{"compound": "AlBN2", "space_group": "Amm2, orthorhombic", "method": "rVV10", "enthalpy of formation [eV/atom]": -0.88}
{"compound": "Hf4Se3S5", "space_group": "P3m1", "method": "r2SCAN+rVV10+SOC", "remark": "doubtful: it includes the strain energy of another functional's geometry", "energy relative to the Cm ordering with 58% unlike pairs [meV atom⁻¹]": -0.921}
{"compound": "BaS", "space_group": "P6_3/mmc, hexagonal", "system": "started as NiAs type", "method": "PET-MAD-S 1.6+D3(BJ) (machine-learned potential)", "volume per atom [A^3/atom]": 32.7, "expt.": "BaS (Fm-3m): volume = 32.58 Å³/atom (diffraction)"}
{"compound": "TiNb", "space_group": "R-3m, rhombohedral", "method": "DFT (PBE)", "remark": "doubtful: it includes the strain energy of another functional's geometry", "relative energy vs. Cmmm ordering [meV atom⁻¹]": 11.79}